Simulation summary

InCl (indium(I) chloride) (#221)
functional: r2SCAN meta-GGA
cell volume per atom: 27.6 Å³ per atom
lab value: InCl (P213): volume 29.56 Å³/atom (diffraction)

GaInO3 (#12)
functional: SevenNet-0 (machine-learned potential)
cell volume per atom: 12.1 Å³ per atom
lab value: GaInO3 (P63/mmc): volume 11.42 Å³/atom (diffraction)

YScIn2N4 (#166), uniaxial strain ∥ [11-20]: -1.5%
functional: r2SCAN meta-GGA
remark: without LO-TO splitting
highest optical phonon frequency at Γ: 604 1/cm

In2Al4N5Sb (#156), (0001) in-plane biaxial strain of -2%
functional: rev-vdW-DF2
ε⊥ (normal to the (0001) plane): 0.725 %

LaMn3Si2 (#191), NM calculation
functional: DFT-LDA
cell volume per atom: 14.3 Å³ per atom

W2SeTe3 (P3m1)
functional: rev-vdW-DF2
cell volume per atom: 24.2 Å³ per atom

NbSSe, freestanding sheet, +3% in-plane biaxial strain
functional: r2SCAN meta-GGA
electronic density of states near the Fermi level (within about 0.2 eV): 0.969 states/eV per atom

ordered Zr0.5Ti0.5O2 (#13), (010) in-plane biaxial strain of +2%
functional: HSE06 hybrid DFT
computed direct band gap: 4.497 eV
lab value: unstrained Zr0.5Ti0.5O2 (alloy, Pbcn): band gap 3.65 eV (diffuse reflectance at room temperature)

tetragonal lead titanium oxide (#99)
functional: GGA-PBEsol
formation energy from the elements: -2.42 eV per atom
lab value: formation enthalpy -286.5 kcal/mol (distorted CaTiO3 type, 298 K)

Y2PCl3 (#123), ε_biax = -4.5% in the (100) plane, all other strains zero
functional: PET-MAD-S 1.6 (machine-learned potential)
energy difference ΔE with respect to the unstrained lattice: 66.90 meV/atom
avg. in-plane stress (+ = tension): -9.898 GPa

Ba2ScTaO6 (#25), uniaxial strain ∥ [100]: +1.5%
functional: MACE-MPA-0 (machine-learned potential)
cell volume per atom: 14.6 Å³ per atom

Li6CdCl8 (#225)
functional: PBE0@PBE
computed energy gap: 6.44 eV

YIn2GaO6 (R3)
functional: PET-OMat-S+D3(BJ) (machine-learned potential)
cell volume per atom: 12.5 Å³ per atom

Ni5Cu3In4 (P3m1), +1% uniaxial strain along [0001]
functional: GGA-PBEsol
cell volume per atom: 13.8 Å³ per atom

AgAl (Cmmm), at 5 GPa
functional: GGA-PBE
electronic density of states near the Fermi level (within about 0.2 eV): 0.267 states/eV per atom
average vF: 10.56 10⁵ m/s

CsPbBrCl2 perovskite (#123)
functional: r2SCAN meta-GGA
computed energy gap: 2.13 eV
lab value: CsPbBrCl2 (alloy, Pnma): band gap 2.88 eV

NaMg14V (P-6m2)
functional: GGA-PBEsol
cell volume per atom: 22.3 Å³ per atom

ordered In0.5Al0.5As0.5Sb0.5 (#156), uniaxial strain ∥ [11-20]: -3%
functional: MACE-MPA-0 (machine-learned potential)
cell volume per atom: 29.0 Å³ per atom

baddeleyite-type titania (#14), (100) in-plane biaxial strain of +3%
functional: GGA-PBEsol
remark: doubtful
computed energy gap: 2.22 eV
lab value: unstrained TiO2 (phase not stated): band gap 3.03 eV (0 K)

GaAl2PAs2 (#119), (001) in-plane biaxial strain of +3%
functional: PBE+D3
energy difference ΔE with respect to the unstrained lattice: 13.75 meV/atom
avg. in-plane stress (+ = tension): 3.156 GPa

ordered In0.5Ga0.375Al0.125N (#81)
functional: DFT-LDA
hole effective mass mh* harmonically averaged over directions: 0.216 m_e

ZrMg2 (#227)
functional: GGA-PBE
electronic density of states near the Fermi level (within about 0.2 eV): 1.708 states/eV per atom

Ir6GeSi2 (#189)
functional: GGA-PBE
electronic density of states near the Fermi level (within about 0.2 eV): 0.876 states/eV per atom

Al3B3N5As (P3m1), on the lattice of Al3B3N5P
functional: DFT-LDA
remark: doubtful: the cells may differ in a second way, such as a distortion that only some of them made, so their differences needn't come from the stated change
electronic density of states near the Fermi level (within about 0.4 eV): 0.113 states/eV per atom

HfPtSi (F-43m)
functional: r2SCAN meta-GGA
remark: without LO-TO splitting
highest optical phonon frequency at Γ: 260 1/cm

MgCoO2 (#166)
functional: LDA (VWN)
electronic density of states near the Fermi level (within about 0.2 eV): 0.675 states/eV per atom
average vF: 1.321 10⁵ m/s
spin polarisation in the vicinity of the Fermi level: -100 %
largest local magnetic moment (spin contribution): 2.552 μ_B

ordered CuIn0.5Ga0.5O2 (#164)
functional: PBE0
computed direct band gap: 3.220 eV

ScB3N4 (#44)
functional: SevenNet-l3i5 (machine-learned potential)
remark: doubtful: it includes the strain energy of another functional's geometry
formation energy from the elements: -0.57 eV per atom

Sr3HfSn2O9 (#123), lattice fixed to that of Sr3HfTi2O9
functional: r2SCAN meta-GGA
computed energy gap: 3.75 eV

ZrSnS4, freestanding sheet, -1% in-plane biaxial strain
functional: GGA-PBEsol
EA: 6.42 eV

Y2Sc3N5 (#12)
functional: MACE-MPA-0 (machine-learned potential)
cell volume per atom: 12.9 Å³ per atom

CuAu-ordered InGaSb2 (P-4m2)
functional: AM05
cell volume per atom: 32.3 Å³ per atom